First-principles data

DFT-r2SCAN gives Ag2CdSiO4 (space group I-42m) (remark: without LO-TO splitting) a top zone-centre optical mode of 875 cm^-1.
DFT-r2SCAN predicts that Pb2Ge3 (space group R-3m, #166) has a ΔEf of 0.20 eV atom⁻¹.
LC-ωPBE gives CuAu-ordered CuInS2 (space group P-4m2) a cell volume per atom of 20.7 A^3/atom. As measured, CuInS2 (I-42d) has a volume of 21.22 Å³/atom (diffraction).
MACE-MPA-0 (machine-learned potential) gives L12 Ni3Fe (space group Pm-3m, #221) (+1.2% biaxial strain parallel to (001)) a lowest zone-center optical phonon frequency (negative if imaginary) of 183.1 cm^-1.
DFT-r2SCAN gives LaPdCuZn (space group R3m, #160) (-1.2% biaxial strain parallel to (11-20)) an out-of-plane strain normal to (11-20) of 1.135 %.
SG4 predicts that NbPt (space group Pmma) (+0.8% uniaxial strain along [001]) has a cell volume per atom of 15.9 A^3/atom.
DFT-HSE06 predicts that Cd2HgZnS4 (space group R3m) (+1% uniaxial strain along [1-100]) has a lattice parameter a of 4.108 Å, a lattice parameter c of 40.13 Å, a density of 5.297 g/cm3, an average nearest-neighbor distance of 2.474 Å, a shortest center-to-vertex distance in the Cd coordination polyhedron of 2.529 Å and a distance from cadmium to the furthest atom in its first coordination sphere of 2.547 Å.
DFT-PBEsol predicts that magnesium fluorotitanate (space group Fm-3m, #225) has a computed electronic band gap of 4.70 eV.
SevenNet-0 (machine-learned potential) predicts that Zr2NbC (space group P-6m2, #187) has an arithmetic mean of the Voigt and Reuss shear moduli of 34.06 GPa, a VRH Young's modulus of 93.34 GPa, a c11 of 224.9 GPa, a c12 of 121.0 GPa, a c13 of 81.64 GPa and a c33 of 128.9 GPa.
DFT-PBEsol predicts that dimagnesium silicide (space group Fm-3m, #225) (-1% biaxial strain parallel to (111)) has a cell volume per atom of 20.8 A^3/atom. In the lab, unstrained Mg2Si (Fm-3m) shows a volume of 21.34 Å³/atom (diffraction).
DFT-HSE06 predicts that CuZnGe (space group F-43m, #216) has a bulk elastic modulus of 88 GPa.
DFT-PBEsol predicts that MgZn3Se2Te2 (space group P3m1, #156) (at 2 GPa) has a lowest zone-center optical phonon frequency (negative if imaginary) of 19.12 cm^-1.
DFT-r2SCAN predicts that MgS (space group P63mc) has a computed electronic band gap of 4.14 eV.
DFT-PBEsol predicts that CsRb2InI6 (space group R3) (on the lattice of CsRb2YI6) has a lowest zone-center optical phonon frequency (negative if imaginary) of 24.52 cm^-1, a mean electronic dielectric constant ε∞ of 3.279 and an isotropically averaged refractive index n(λ → ∞) of 1.811.
DFT-HSE06 gives Zn3TeN4 (space group I-42m, #121) a density of 6.255 g/cm3, an average nearest-neighbor distance of 1.975 Å, a lattice parameter a of 4.662 Å, a lattice parameter c of 9.276 Å and an avg. NN distance at the Te site (4 neighbors) of 1.934 Å.
r2SCAN+D3(BJ) predicts that sulphuric acid (space group C2/c, #15) has a computed minimum direct energy gap of 7.368 eV.